Simulation summary

- Hf5Al in P-62m, hexagonal: PBEsol theoretical energy gap 0.0 eV
- TaNb5Co4Ni2 in Imm2, orthorhombic: PBEsol DOS near EF (about ±0.4 eV) 1.026 states/eV per atom, DOS spin polarization near EF 0.74 %, largest local magnetic moment (spin contribution) 0.128 μB
- TlSe-type TlInTe2: PET-OMat-S (machine-learned potential) volume per atom 35 Å^3/atom [experiment: volume = 32.28 Å³/atom (diffraction)]
- NbW2CN2 in Amm2, orthorhombic, -3% uniaxial strain parallel to [100]: LDA DOS near EF (about ±0.2 eV) 0.307 states/eV per atom
- LaAgO3 in Pm-3m, on the lattice of LaCuO3: WC theoretical energy gap 0.0 eV
- CdAsP in C2, monoclinic: HSE06 theoretical energy gap 1.2 eV
- Sn4Se3Te, sheet, +1.5% biaxial strain in its plane: HSE12s theoretical energy gap 1.5 eV
- TiNbRu3Al3 in Pmm2, orthorhombic: WC (remark: doubtful: it includes the strain energy of another functional's geometry) E_f -0.4 eV per atom